Task: estimate the DFT-HSE06 result for monoclinic CsRbMg3SiAs4 (space group P2).
Answer: calculated bandgap energy 1.7 eV

Task: estimate the WC result for orthorhombic BaMg2O3 (space group Immm) (external pressure of 8 GPa).
Answer: calculated bandgap energy 3.1 eV

Task: estimate the OFR2 result for tetragonal Ta4Pt (space group I4/m).
Answer: calculated bandgap energy 0.0 eV

Q: What does r2SCAN+SOC give for eta-AuSn4 (space group Ccce) (under biaxial strain of -1.6% in the (010) plane)?
A: The calculated bandgap energy is 0.0 eV.

Q: What does DFT-r2SCAN give for monoclinic Rb2CsKAg4Se4 (space group C2/m)?
A: The calculated bandgap energy is 0.6 eV.

Q: What does DFT-HSE06 give for rhombohedral CdZn3Se4 (space group R3m)?
A: The calculated bandgap energy is 1.9 eV.
Measurements on CdZn3Se4 (alloy, F-43m) find a band gap of 2.46 eV (film, 15 K, photoluminescence).

Q: What does DFT-PBEsol give for rhombohedral Ba4SrTe5 (space group R-3m) (+3.6% [0001] uniaxial strain)?
A: The calculated bandgap energy is 1.4 eV.

Task: estimate the DFT-HSE06 result for monoclinic RbKTl2Cl4 (space group P2/m).
Answer: calculated bandgap energy 4.6 eV

Q: What does DFT-PBEsol give for cubic ErCu4Zn (space group F-43m)?
A: The calculated bandgap energy is 0.0 eV.

Task: estimate the DFT-r2SCAN result for tetragonal LiAgGa2Te4 (space group I-4) (uniaxial [110] strain of +3.6%, laterally clamped).
Answer: calculated bandgap energy 1.3 eV

Q: What does DFT-HSE06 give for BeZn2STeSe (space group C2)?
A: The calculated bandgap energy is 2.6 eV.

Task: estimate the HSE03 result for rhombohedral CdGaSbS (space group R3m) (under biaxial strain of -1.6% in the (11-20) plane).
Answer: calculated bandgap energy 0.7 eV

Q: What does DFT-PBEsol give for tetragonal BaRuAs (space group P4/nmm) (under biaxial strain of -2% in the (001) plane)?
A: The calculated bandgap energy is 0.0 eV.

Q: What does r2SCAN50 give for hexagonal B6P5N (space group P-62m)?
A: The calculated bandgap energy is 2.6 eV.

Task: estimate the DFT-r2SCAN result for rhombohedral Sn2Si3C4Ge (space group R3m) (external pressure of 1.5 GPa).
Answer: calculated bandgap energy 0.0 eV

Q: What does DFT-PBEsol give for HfTiNbPd (space group P4mm)?
A: The calculated bandgap energy is 0.0 eV.

Q: What does DFT-HSE06 give for cubic SrMgSi (space group F-43m)?
A: The calculated bandgap energy is 1.3 eV.

Task: estimate the DFT-HSE06 result for thortveitite-type Sc2Ge2O7 (space group C2/m) (-1.5% biaxial strain in the (100) plane).
Answer: calculated bandgap energy 6.4 eV

Q: What does DFT-PBEsol give for tetragonal LaIr5Al2 (space group I4/mmm)?
A: The calculated bandgap energy is 0.0 eV.

Task: estimate the GW (G₀W₀@HSE06) result for tetragonal RbKCa2P2 (space group P4mm).
Answer: calculated bandgap energy 2.8 eV

Task: estimate the QSGW result for rhombohedral SrMg2TeO6 (space group R-3).
Answer: calculated bandgap energy 7.0 eV

Task: estimate the DFT-HSE06 result for trigonal SrMg2H6 (space group P-31m) (-2.25% biaxial strain parallel to (11-20), zero out-of-plane strain).
Answer: calculated bandgap energy 3.9 eV

Q: What does DFT-HSE06 give for K2CdThTe3S (space group Pm)?
A: The calculated bandgap energy is 2.1 eV.

Q: What does DFT-r2SCAN give for cubic Tl2PtF6 (space group Fm-3m) (lattice parameters set to Cs2PtF6 values)?
A: The calculated bandgap energy is 2.9 eV.

Task: estimate the DFT-r2SCAN result for trigonal RbPbIrH6 (space group P3m1) (lattice parameters set to CsPbIrH6 values).
Answer: calculated bandgap energy 2.3 eV

Q: What does DFT-HSE06 give for rhombohedral ZnSnF6 (space group R-3)?
A: The calculated bandgap energy is 6.3 eV.

Task: estimate the DFT-HSE06 result for Cs2Fe4Se3S (space group Amm2).
Answer: calculated bandgap energy 0.0 eV

Task: estimate the SCAN result for Ba4H4IBr3 (space group I4mm).
Answer: calculated bandgap energy 3.5 eV

Task: estimate the DFT-r2SCAN result for monoclinic KLaTi2O6 (space group C2/m) (-1% [010] uniaxial strain).
Answer: calculated bandgap energy 4.0 eV

Task: estimate the DFT-r2SCAN result for tetragonal LaAg4Al2 (space group I4/mmm).
Answer: calculated bandgap energy 0.0 eV

Q: What does DFT-HSE06 give for orthorhombic Pd4Ga (space group Cmmm) (lattice parameters set to Pd4Si values)?
A: The calculated bandgap energy is 0.0 eV.

Q: What does DD-r2SCANH give for monoclinic Na2LaSbTe4 (space group P2/m)?
A: The calculated bandgap energy is 1.5 eV.